Task: estimate the SevenNet-0 (machine-learned potential) result for TaCo2Al [#123].
Answer: average volume per atom 13.0 Å3/atom

Task: estimate the PET-OMat-S (machine-learned potential) result for HfV3C4 [C2/m] (remark: without LO-TO splitting).
Answer: maximum zone-center phonon frequency (no LO-TO splitting) 721 cm-1

Q: What does r2SCAN meta-GGA give for cubic TiC (external pressure of 9 GPa)?
A: The lattice parameter a is 4.287 Å, the ρ is 5.050 g/cm^3, the mean NN distance is 2.143 Å, the minimum first-shell coordination distance d_min of Ti is 2.143 Å, the longest Ti bond length in the first coordination shell is 2.143 Å and the (V − V_0)/V_0 is -3.185 %.
In experiments on TiC (Fm-3m) at ambient pressure, a = 4.326 Å. In experiments on TiC (cubic fcc, Fm-3m) at ambient pressure, the density is 4.91 g/cm³.

Q: What does r2SCAN+rVV10 give for In3P2As [#156]?
A: The G_VRH is 32.38 GPa, the VRH-averaged elastic modulus E is 83.79 GPa, the elastic stiffness constant C11 is 117.6 GPa, the elastic stiffness constant C12 is 44.99 GPa and the elastic stiffness constant C13 is 39.07 GPa.

Q: What does r2SCAN meta-GGA give for Au [#225]?
A: The elastic stiffness constant C44 is 26.72 GPa, the Hill-averaged Poisson ratio is 0.442, the isotropic aggregate V_P is 3.119 km s⁻¹, the transverse sound velocity v_t of the polycrystalline aggregate is 1.006 km s⁻¹ and the Debye temperature derived from elastic moduli is 131.2 K.
Experiment gives it a C44 of 42 GPa (fcc, 298 K), a Poisson's ratio of 0.42 (fcc, as drawn), a longitudinal speed of sound of 3240 m/s, or 3.24 km/s (293 K, hard-drawn), a transverse speed of sound of 1.2 km/s (polycrystal, 295 K) and a Debye temperature of 165 K (compiled low-temperature limit).

Q: What does RPBE give for rock-salt HfN [Fm-3m]?
A: The heat of formation is -1.53 eV per atom.
Experiment gives HfN (Fm-3m) a formation enthalpy of -88.2 kcal/mol (B1, 298 K).

Q: What does DFT (PBEsol) give for FeNiHf2O6 [#146] (under biaxial strain of +4.5% in the (0001) plane)?
A: The average volume per atom is 11.7 Å3/atom.

Q: What does DFT (PBE) give for Cd2Zn3O5 [Imm2]?
A: The average volume per atom is 14.0 Å3/atom.

Task: estimate the DFT-LDA result for NbFeSb half-Heusler.
Answer: heat of formation -0.44 eV per atom

Q: What does DFT (PBEsol) give for ordered K0.5Li0.5NbO3 [#155]?
A: The m_e* is 0.48 m_e.

Q: What does DFT (PBEsol) give for Li3LaBi2 [#164] (under biaxial strain of +2% in the (0001) plane)?
A: The strain energy per atom is 4.651 meV/atom and the average in-plane normal stress (+ tensile, − compressive) is 1.663 GPa.

Task: estimate the DFT (PBEsol) result for ordered Cd0.5Zn0.5Al2O4 [#216] (remark: without LO-TO splitting).
Answer: maximum zone-center phonon frequency (no LO-TO splitting) 815 cm-1

Task: estimate the DFT-LDA result for CuGaO2 [#99] (remark: doubtful: it includes the strain energy of another functional's geometry).
Answer: heat of formation -0.94 eV per atom

Q: What does rev-vdW-DF2 give for InBNSb [P3m1]?
A: The average volume per atom is 16.8 Å3/atom.

Task: estimate the DFT (PBE) result for TiSnS4 [P-3m1] (remark: doubtful: it includes the strain energy of another functional's geometry).
Answer: heat of formation -0.79 eV per atom

Q: What does DFT (PBEsol) give for LuS [#216]?
A: The average volume per atom is 25.5 Å3/atom.
Measurements on LuS (Fm-3m) find a volume of 18.82 Å³/atom (diffraction).